Computed values

When Al3Ag (C2/m, no. 12) is calculated with GGA-PBEsol, the near-Fermi-level density of states (DOS, window half-width ≈ 0.2 eV) is 0.324 states/eV per atom.
When NbC (Fm-3m) is measured, the mean surface energy is 2.35 J/m². We ran SevenNet-0 (machine-learned potential) on the (001) surface plane of rocksalt NbC (4.4 Å thick) and found that its surface energy γ is 1.10 J m⁻².
When the (110) surface plane of LaCeMg2 (Fm-3m, no. 225) (5.4 Å thick) is calculated with GGA-PBEsol (remark: doubtful), the magnetization M is 0.19 μB/atom.
When H replacing O (next to 1 Ge and 2 Sn) in SnGeO4 (P2/c, no. 13) (1-in-16 replacement) is calculated with MACE-MPA-0+D3(BJ) (machine-learned potential), the substitution energy is 3.57 eV.
When Fe4Li4S4TeSe3 (P3m1, no. 156) is calculated with r²SCAN (remark: doubtful: it includes the strain energy of another functional's geometry), the mixing enthalpy with respect to P3m1 LiFeSSe and P3m1 LiFeSTe is -2.755 meV per atom.
When Pb substituting for In in InGaS2 (R3m) (1 in 7) is calculated with PBE+D3(BJ), the lattice parameter a is 3.749 angstrom, the unit-cell parameter c is 23.74 angstrom, the average nearest-neighbor distance at the 4-coordinate dopant site is 2.709 angstrom and the ΔV_atom/V_atom is 1.582 %.
We ran GGA-PBEsol on the (001) surface plane of Ni2GeSi (P2_1/m, no. 11) (11.3 Å thick) and found that its near-Fermi-level density of states (DOS, window half-width ≈ 0.2 eV) is 0.425 states/eV per atom.
We ran GGA-PBE on SnGe (Fmmm, no. 69) and found that its near-Fermi-level density of states (DOS, window half-width ≈ 0.2 eV) is 0.397 states/eV per atom and its average Fermi velocity is 8.881 10⁵ m/s.
We ran GGA-PBE on Cd substituting for In (site 1 of 4) in In2GaN3 (P3m1) (25% Cd) (remark: doubtful) and found that its net spin magnetic moment per cell is 0.164 Bohr magnetons and its maximum site-projected spin moment is 0.108 Bohr magnetons.
We ran GGA-PBE on the (100) surface plane of NiPd (Pmmn, no. 59) (5.4 Å thick) and found that its surface energy γ is 1.79 J m⁻².
We ran WC on GaIn2 (I4/mmm, no. 139) and found that its theoretical VBM–CBM gap is 0.00 eV.
Experimentally, MoSe2 (P63/mmc) has a band gap of 1.1 eV (layer-type). When 2H-MoSe2 (P63/mmc) is calculated with PBE0, the theoretical maximum bandgap in the neighbourhood of the Fermi energy is 1.945 eV and the theoretical energy of the lowest unoccupied state relative to the highest occupied state is 1.945 eV.
We ran GGA-PBE on the (001) surface plane of Hf3CN2 (I4/mmm, no. 139) (13.8 Å thick) and found that its E_vac − EF is 2.38 eV.
We ran PBE0@PBE on the (100) surface plane of PbFCl-type SrFBr (6.3 Å thick) and found that its ionisation energy is 6.68 eV.
When Al3As2PO12 (C2, no. 5) is calculated with r²SCAN (remark: doubtful: it includes the strain energy of another functional's geometry), the E_form is -2.44 eV per atom.
When S replacing Br in Al2Se2ClBr (Pmm2, no. 25) (1 in every 4, with -1.2% equibiaxial strain parallel to (001) in the ordered crystal's frame) is calculated with PBE+D4 (remark: doubtful: it includes the strain energy of another functional's geometry), the substitution energy is 1.28 eV.
When a nanosheet of ZrPI (P3m1, no. 156) (thickness of 2 layers) is calculated with DFT-LDA, the cleaving energy is 0.38 J m⁻².
When the (100) surface plane of AgYTe2 (P-42_1m, no. 113) (10.4 Å thick) is calculated with HSE, the electron affinity (EA) is 4.41 eV.
We ran optB86b-vdW on Sb replacing Si in Co3Ti3GeSi2 (P-62m, no. 189) (Sb doping level: 16.7%) and found that its near-Fermi-level density of states (DOS, window half-width ≈ 0.4 eV) is 0.772 states/eV per atom.
We ran GGA-PBEsol on the (11-20) surface plane of ReVB4 (P-6m2, no. 187) (5.7 Å thick) and found that its mean distance to the closest neighbouring atom is 1.835 angstrom, its separation of the film's two opposite outermost atomic planes is 4.109 angstrom and its min. internuclear distance is 1.644 angstrom.
When double perovskite Ba2LiReO6 (Fm-3m) is calculated with GGA-PBEsol, the E_form is -2.46 eV per atom.
When a neutral missing Al atom (next to 2 As and 2 P) in Al3P2As (Imm2, no. 44) (calculated in a cell of 30 atoms) is calculated with DFT-LDA, the theoretical maximum bandgap in the neighbourhood of the Fermi energy is 1.059 eV and the theoretical energy of the lowest unoccupied state relative to the highest occupied state is 0.000 eV.
We ran PBE+rVV10L on Ag3NaF4 (Pm-3m, no. 221) (remark: doubtful: it includes the strain energy of another functional's geometry) and found that its mixing enthalpy with respect to Fm-3m AgF and Fm-3m NaF is 17.09 meV per atom.
In experiments on undoped ZnSiAs2 (I-42d), the band gap is 1.7 eV. When neutral Zn on the Si site in chalcopyrite ZnSiAs2 (-1% biaxial strain in the (001) plane of the ordered structure, 32-atom supercell) is calculated with GGA-PBE, the theoretical maximum bandgap in the neighbourhood of the Fermi energy is 0.989 eV and the theoretical energy of the lowest unoccupied state relative to the highest occupied state is 0.000 eV.
When Cr2WTiC2 (P4mm, no. 99) is calculated with RPBE, the near-Fermi-level density of states (DOS, window half-width ≈ 0.2 eV) is 0.604 states/eV per atom.
When a nanosheet of BiSbSeS2 is calculated with PBEsol+D3(BJ), the ionisation energy is 5.84 eV.
We ran MACE-MPA-0 (machine-learned potential) on ZrMgLi2O4 (I-4m2, no. 119) and found that its E_form is -2.82 eV per atom.
Experimentally, bulk Cu2O (cuprite, Pn-3m) has a band gap of 2.17 eV. When the (111) surface of Cu2O (Pn-3m) (9.8 Å film) is calculated with HSE, the theoretical VBM–CBM gap is 1.89 eV.
When AlInN2 (Cm) is calculated with PET-OMat-S (machine-learned potential), the atomic volume is 13.1 Å³ per atom.
We ran GGA-PBE on the (100) surface plane of PtCoGeSi (P2_1, no. 4) (9.6 Å thick) and found that its near-Fermi-level density of states (DOS, window half-width ≈ 0.2 eV) is 0.553 states/eV per atom.
When ZnMgK2F6 (Fm-3m, no. 225) is calculated with HSE (remark: doubtful: it includes the strain energy of another functional's geometry), the mixing enthalpy with respect to Pm-3m KMgF3 and Pm-3m KZnF3 is 0.501 meV per atom.
We ran GGA-PBE on the (100) surface plane of MoZrTe8 (P422, no. 89) (6.6 Å thick) and found that its surface energy γ is 0.13 J m⁻².